tetragonal Sc<sub>2</sub>YN<sub>3</sub> (I4/mmm) / PET-OMat-S (machine-learned potential) / cell volume per atom 12.7 A^3/atom
tetragonal Al<sub>2</sub>SbAs (P-4m2) / GGA-PBE / compression modulus 57 GPa
Hf2Ta3WC6 (C2), -1% uniaxial strain along [100] / SevenNet-l3i5 (machine-learned potential) / cell volume per atom 11.5 A^3/atom
monoclinic HfTiGe<sub>2</sub>Si<sub>2</sub> (C2), uniaxially strained by -1.6% along [001] / SevenNet-0 (machine-learned potential) / strain energy per atom 2.332 meV per atom / applied uniaxial stress (σ > 0 for tension) -2.929 GPa
tetragonal LiCo<sub>4</sub>PBi<sub>2</sub> (P4/mmm) / RPBE (remark: doubtful) / spin polarization near the Fermi level -39.81 % / largest single-site spin moment (m<sub>max</sub>) 0.272 μ_B
trigonal WTi<sub>3</sub>Se<sub>5</sub>TeS<sub>2</sub> (P3m1), [1-100]–[0001] shear strain: +4.5% / DFT-LDA (remark: doubtful: it includes the strain energy of another functional's geometry) / strain energy per atom -0.054 meV per atom
monoclinic MgSn<sub>5</sub>O<sub>6</sub> (Pm), under an applied pressure of 2.5 GPa / r2SCAN+D3(BJ) / maximum first-shell Mg–neighbour separation r<sub>max</sub> 2.019 Å / volume strain ε<sub>V</sub> -6.579 %
monoclinic La<sub>2</sub>Lu<sub>2</sub>N<sub>3</sub>F<sub>3</sub> (Pm), (001) biaxial strain, ε<sub>∥</sub> = +2%, ε<sub>⊥</sub> = 0 / r²SCAN / average nearest-neighbor distance ⟨d<sub>NN</sub>⟩ 2.322 Å / d<sub>min</sub>(La–first shell) 2.334 Å / maximum first-shell La–neighbour separation r<sub>max</sub> 2.766 Å
cubic TlPbI<sub>3</sub> (Pm-3m), under an applied pressure of 2 GPa / DFT-LDA / unit cell dimension a 5.905 Å / calculated density 6.390 g/cc / average nearest-neighbor distance ⟨d<sub>NN</sub>⟩ 3.197 Å / mean Tl-site bond distance (CN = 12) 4.175 Å; vs expt.: TlPbI3 (Cmcm) at ambient pressure: density = 6.6 g/cm³ (measured density)
B2 RuAl (Pm-3m) / GGA-PBE / C44 123.3 GPa / ν<sub>VRH</sub> 0.274 / v<sub>L</sub> (polycrystal) 6.617 km s⁻¹ / isotropic aggregate V<sub>S</sub> 3.694 km s⁻¹ / Θ<sub>D</sub> (elastic) 512.5 K; vs expt.: Poisson's ratio = 0.28 (polycrystal, experimental column of Table 8)
orthorhombic AlB<sub>3</sub>N<sub>2</sub>As<sub>2</sub> (Pmm2), under an applied pressure of 2 GPa / DFT-LDA / directionally averaged hole effective mass (harmonic mean) 0.260 m_e
cubic Co<sub>4</sub>OsN<sub>4</sub> (P-43m) / PET-OMat-S (machine-learned potential) / lowest zone-center optical phonon frequency (negative if imaginary) 63.00 1/cm
trigonal HgZnSSe (P3m1) / SevenNet-0 (machine-learned potential) / cell volume per atom 25.2 A^3/atom
rock-salt AlSb (Fm-3m) / DFT-LDA / DOS near E<sub>F</sub> (about ±0.2 eV) 0.561 states/eV per atom / mean Fermi speed 8.921 10⁵ m/s / energy relative to zinc blende 150.8 meV per atom
tetragonal TiO<sub>2</sub> (P4<sub>2</sub>/nmc), lattice parameters set to HfO<sub>2</sub> values / B3LYP / calculated E<sub>g</sub>^dir 3.879 eV; vs expt.: unstrained TiO2 (anatase, I41/amd): smallest direct gap = 3.5 eV
Sb<sub>4</sub>SSe<sub>3</sub>Te<sub>2</sub>, 2D sheet / GGA-PBEsol / electron affinity 4.82 eV
C15 LaNi<sub>2</sub> (Fd-3m), -1% (110) biaxial strain / GGA-PBE / DOS near E<sub>F</sub> (about ±0.2 eV) 0.603 states/eV per atom / strain energy per atom 1.549 meV per atom / average in-plane stress (tensile positive) -1.375 GPa
tetragonal Cs<sub>2</sub>ZrBrI<sub>5</sub> (I4mm) / GGA-PBE / formation energy per atom -1.47 eV/atom
Sc3InN4 (C2/m), +1.5% biaxial strain in the (001) plane / GGA-PBE / unit cell dimension a 10.84 Å / cell parameter along the b axis 3.288 Å / unit cell dimension c 5.549 Å / calculated density 5.220 g/cc / average nearest-neighbor distance ⟨d<sub>NN</sub>⟩ 2.242 Å / d<sub>min</sub>(N–first shell) 2.211 Å
ZrTiO4 (Pmn21), +4.5% shear strain between [100] and [010] / r²SCAN / strain energy per atom 2.353 meV per atom / tangential stress 0.888 GPa
L1₁-ordered PtCu / GGA-PBE / cell volume per atom 14.0 A^3/atom
trigonal HfMoN<sub>2</sub> (P-3m1) / r²SCAN / formation energy per atom -1.01 eV/atom
tetragonal Sr<sub>2</sub>PbTi<sub>3</sub>O<sub>9</sub> (P4/mmm) / PET-OMat-S (machine-learned potential) / cell volume per atom 12.3 A^3/atom
trigonal GaAl<sub>2</sub>P<sub>3</sub> (P3m1) / PET-OMAD-S (machine-learned potential) / cell volume per atom 20.3 A^3/atom